DFT results

When hexagonal tungsten monocarbide [P-6m2] is calculated with r²SCAN+rVV10, the theoretical band gap is 0.00 eV. Experimentally, WC (P-6m2) has a band gap of 0 eV (a metal, no gap).
When Au2S4Si [P2/c] is calculated with hybrid DFT (HSE06), the theoretical band gap is 1.45 eV.
We ran DFT (r2SCAN) on Au2Ho6Ir [P-62m] (remark: 4f levels left out) and found that its theoretical band gap is 0.00 eV.
We ran hybrid DFT (HSE06) on rhombohedral BaBiO3 [R-3] and found that its theoretical band gap is 0.76 eV.
When calciborite (calcium metaborate) is calculated with hybrid DFT (HSE06), the theoretical band gap is 7.87 eV.
When AuCu2S4V [P-42m] is calculated with hybrid DFT (HSE06), the theoretical band gap is 1.61 eV.
We ran an optimally tuned hybrid on spinel dimagnesium silicate and found that its theoretical band gap is 8.80 eV. Measurements on Mg2SiO4 (forsterite, Pnma) find a band gap of 8.7 eV (300 K, normal-incidence specular reflectance).
We ran r²SCAN+U on Cl4F2Rb2U [C2/m] and found that its theoretical band gap is 2.20 eV.
When CsFeO3 [P-1] is calculated with r²SCAN+U, the theoretical band gap is 0.28 eV.
We ran DD-RSH-CAM on CaCl2 [P-3m1] and found that its theoretical band gap is 8.99 eV. Experimentally, CaCl2 (Pnnm) has a band gap of 10.5 eV (single crystal, XPS and quantum yield).
We ran hybrid DFT (HSE06) on LaAgNb2O7 [I-4m2] and found that its theoretical band gap is 2.63 eV.
We ran hybrid DFT (HSE06) on CsNa2Se4Ta [I-42m] and found that its theoretical band gap is 2.90 eV.
When CuLiO6P2 [C2/c] is calculated with DFT (r2SCAN), the theoretical band gap is 2.32 eV.
We ran hybrid DFT (HSE06) on germanium(II) fluoride (GeF2) [Pnma] and found that its theoretical band gap is 5.47 eV.
We ran hybrid DFT (HSE06) on strontium bromoiodide (SrIBr) [Pnma] and found that its theoretical band gap is 4.62 eV. As measured, it has an optical gap of 5.7 eV (78 K).
When boron fluoride oxide (BOF) [P41] is calculated with r²SCAN0, the theoretical band gap is 9.99 eV.
We ran hybrid DFT (HSE06) on F6K2NaTl [Fm-3m] and found that its theoretical band gap is 5.72 eV.
When Cs2PbFe(CN)6 [Fm-3m] is calculated with r²SCAN+rVV10, the theoretical band gap is 4.26 eV.
We ran HSE06+D3 on SSeTi [P3m1] and found that its theoretical band gap is 0.00 eV.
When AlCs2H3 [Cmcm] is calculated with HSEsol, the theoretical band gap is 1.30 eV.
We ran DFT-PBEsol on diniobium trioxide (Nb2O3) [R-3c] and found that its theoretical band gap is 0.00 eV.
When Bi2Cl7K [Cmmm] is calculated with r²SCAN+rVV10, the theoretical band gap is 2.26 eV.
When CsBaF3 [Pnma] is calculated with hybrid DFT (HSE06), the theoretical band gap is 7.69 eV.
When AgKTe [I4/mmm] is calculated with DFT-PBE, the theoretical band gap is 1.60 eV.